First-principles data

TaMo2 (I4/mmm) | r²SCAN (remark: doubtful: it includes the strain energy of another functional's geometry) | formation energy -0.18 eV per atom
Cr₃Hf₉PW (P6₃/mmc, No. 194) | GGA-PBE | largest atomic spin magnetic moment 0.000 μB
ordered Hg₀.₅Zn₀.₅Se (P3m1, No. 156), uniaxial [11̄00] strain of -1.2% | PET-OMat-S (machine-learned potential) | volume per atom 27.0 A^3/atom
F₆Rb₂Th (P6̄2m, No. 189) | r²SCAN | formation energy -3.88 eV per atom
ZB gallium arsenide | r²SCAN | volume per atom 22.8 A^3/atom [experimental value: volume = 22.59 Å³/atom (diffraction)]
As₂AuK₅ (P6₃/mmc, No. 194) | GGA-PBEsol | computed band gap Eg 0.38 eV
S₂SeSn₄Te (Pm, No. 6), pressure: 3 GPa | GGA-PBEsol | volume per atom 24.6 A^3/atom
ordered Sn₀.₅Ge₀.₅N (Ima2, No. 46) | GGA-PBE | CBM effective mass 0.28 mₑ
zirconium diselenide (ZrSe₂) (P3̄m1, No. 164), uniaxial [112̄0] strain of -3% | PBE+D3(BJ) | average transverse strain 0.487 %
Ca₂HfO₆Ru (P4/mmm, No. 123) | GGA-PBE | volumetric mass density 5.849 g/cm³ | average distance from each atom to its closest neighbor 2.148 angstrom | length of lattice vector a 4.016 angstrom | cell parameter along the c axis 8.023 angstrom | average Ca-site bond length (12 nearest neighbors) 2.839 angstrom
B1 strontium telluride, +1.6% equibiaxial strain in (001), other strain components zero | LDA (remark: doubtful) | CBM effective mass 0.34 mₑ
CuGaSTe (Amm2, No. 38) | optB86b-vdW | computed band gap Eg 0.00 eV
ordered W₀.₅Mo₀.₅S₂ (R3m, No. 160) | PBE+D3(BJ) | computed direct band gap 1.560 eV [experimental value: W0.5Mo0.5S2 (alloy, P63/mmc): smallest direct gap = 1.86 eV (300 K, A exciton transition energy, exciton binding not added)]
Pb2SSe (R-3m), at 0.5 GPa | GGA-PBEsol | volume per atom 26.7 A^3/atom
B₂Ga₃N₅ (I4̄m2, No. 119) | GGA-PBEsol (remark: doubtful) | CBM effective mass 0.37 mₑ
KNbSe2 (P63/mmc), -2% biaxial strain in the (0001) plane | GW (G₀W₀@PBE) | computed band gap Eg 1.03 eV
tin monoxide (SnO), freestanding sheet | HSE | conduction band minimum below the vacuum level 2.46 eV
MoO3-II (P21/m) | rVV10 (remark: without LO-TO splitting) | top zone-centre optical mode 994 cm⁻¹ [experimental value: MoO3 (Pnma): highest zone-centre phonon = 996 cm⁻¹ (298 K, b_u Mo-O stretch, infrared)]
lead zirconate (PbZrO₃) (P4mm, No. 99) | LDA | relative energy vs. the Pm3̄m polymorph -29.02 meV per atom
Pd₂Si₂Y (I4/mmm, No. 139) | GGA-PBE | ρλ along the c-axis 7.636 10⁻¹⁶ Ω m²
AgAl (P6̄m2, No. 187) | GGA-PBE | formation energy -0.05 eV per atom
CdGeMgO₆Sn (R3, No. 146), (0001)-plane biaxial strain: +1.5% | GLLB-SC | mh* (harmonic average over directions) 2.214 mₑ
NbS₄Se₄V₃ (P6̄m2, No. 187) | GGA-PBE | net magnetization 0.21 Bohr magnetons per atom
AlGaIn₂S₆ (P6̄m2, No. 187), pressure: 2 GPa | rVV10 | computed band gap Eg 0.46 eV
HfZrSn2Te8, sheet, -1.5% biaxial strain in its plane | PET-OMat-S (machine-learned potential) | ΔE vs. the undeformed cell 3.166 meV per atom | average in-plane stress σ2D (+ tensile, − compressive) -0.711 N/m
Ba₃O₉SnTi₂ (Amm2, No. 38) | GGA-PBE | volume per atom 13.6 A^3/atom
GdOPZn (R3̄m, No. 166) | r²SCAN | computed band gap Eg 1.21 eV
sodium arsenide (Na₃As) (P6₃/mmc, No. 194) | r²SCAN | computed band gap Eg 0.72 eV
CoW₂ (Fmmm, No. 69) | PET-OMat-S (machine-learned potential) | volume per atom 14.2 A^3/atom
Co₃Mn₂Ni₃ (P4̄m2, No. 115), uniaxial [001] strain of -1% | MACE-MPA-0 (machine-learned potential) | volume per atom 11.4 A^3/atom
ordered MoSe₀.₅S₁.₅ (P3m1, No. 156), +1.6% equibiaxial strain in (0001), other strain components zero | HSE06@PBE | computed band gap Eg 1.02 eV [experimental value: MoSe0.5S1.5 (alloy, P63/mmc): optical gap = 1.79 eV (1 layer, photoluminescence)]
Pb2SbNbO6 (Amm2), +1.2% biaxial strain in the (001) plane | r²SCAN | mh* (harmonic average over directions) 0.465 mₑ